Calculated properties

Crystal	Symmetry	System	Functional	Result	experiment
Fe3Co4Ge	P4/mmm, tetragonal	-	PET-OMat-S (machine-learned potential)	volume 11.7 Å³/atom	-
CdTiO3	Pnma, orthorhombic	under uniaxial strain of -1.6% in the [001] direction	HSE06	calculated band gap 3.72 eV	unstrained CdTiO3 (Pnma): band gap = 2.8 eV (powder, diffuse reflectance)
Nb4Au	Fmmm, orthorhombic	-	PET-OMAD-S (machine-learned potential)	lowest optical phonon at the zone centre (negative if imaginary) 37.96 cm⁻¹	-
In2Al5P7	R3m, rhombohedral	at the lattice parameters of Ga2Al5P7	HSE06	calculated band gap 1.63 eV	-